DFT (LDA) run on Sc3CoAl3Ge2 [P-62m], +1% biaxial strain in the (10-10) plane finished: volume = 16 Å3/atom
DFT (r2SCAN) run on NiCu3Mg2 [P-3m1] finished: volumetric mass density = 6.022 g/cc, mean nearest-neighbor separation = 2.595 angstrom, unit-cell parameter a = 2.739 angstrom, c-axis length = 12.64 angstrom, ⟨d⟩ from the Mg site to its 12 NNs = 2.728 angstrom
hybrid DFT (HSE06) run on Y2TeSe [R3m], +0.75% uniaxial strain along [11-20] finished: volume = 26 Å3/atom
hybrid DFT (HSE06) run on AlPO2S2 [P1] finished: ΔE_f = -1.7 eV per atom
DFT (r2SCAN) run on La3YNi4 [Cm] finished: volumetric mass density = 6.997 g/cc, mean nearest-neighbor separation = 2.762 angstrom, unit-cell parameter a = 7.614 angstrom, lattice parameter b = 8.681 angstrom, c-axis length = 5.643 angstrom, β (conventional cell) = 109.6 °
hybrid DFT (HSE06) run on TiN [P-62m] finished: volume = 10 Å3/atom [experiment: TiN (Fm-3m): volume = 9.49 Å³/atom (diffraction)]
r²SCAN+D3(BJ) run on ordered ZrS1.5Te0.5 [P3m1] finished: volumetric mass density = 4.553 g/cc, mean nearest-neighbor separation = 2.618 angstrom, unit-cell parameter a = 3.741 angstrom, c-axis length = 12.22 angstrom, ⟨d⟩ from the Zr site to its 6 NNs = 2.649 angstrom
SCAN run on inverse Heusler Fe2CoSi [F-43m], +0.75% biaxial strain in the (001) plane finished: calculated E_g = 0.0 eV
DFT-PBEsol run on Cu2InGaTe4 [I-42m] (remark: without LO-TO splitting) finished: top zone-centre optical mode = 213 cm-1
hybrid DFT (HSE06) run on Mg2PbSnS4 [Pmm2], on the lattice of Mg2PbSnSe4 finished: calculated E_g = 1.6 eV
DFT (r2SCAN) run on NaBiSn2O6 [R3] finished: hole effective mass m_h* harmonically averaged over directions = 1.756 m0
mBEEF run on Rh2Zr3Cd [Fmmm] finished: volume = 21 Å3/atom
PBEsol+SOC run on Li2RuBr6 [R-3] finished: total magnetic moment per atom = 0.2 μB/atom
PBEsol+D3(BJ) run on CaCu2Au3 [P6/mmm], on the lattice of CaCu2Zn3 finished: DOS within ~0.2 eV of E_F = 0.307 states/eV per atom
DFT (r2SCAN) run on Ca4BiTe2Br [I4/mmm] finished: volume = 32 Å3/atom
DFT-PBEsol run on InGaN2 [R3m], +2% biaxial strain in the (0001) plane, other dimensions held (remark: doubtful: the gap is so narrow that the bands may be crossed or inverted) finished: calculated E_g = 0.1 eV [experiment: In0.5Ga0.5N (alloy, wurtzite, P63mc): band gap = 1.75 eV (film, 295 K, optical absorption)]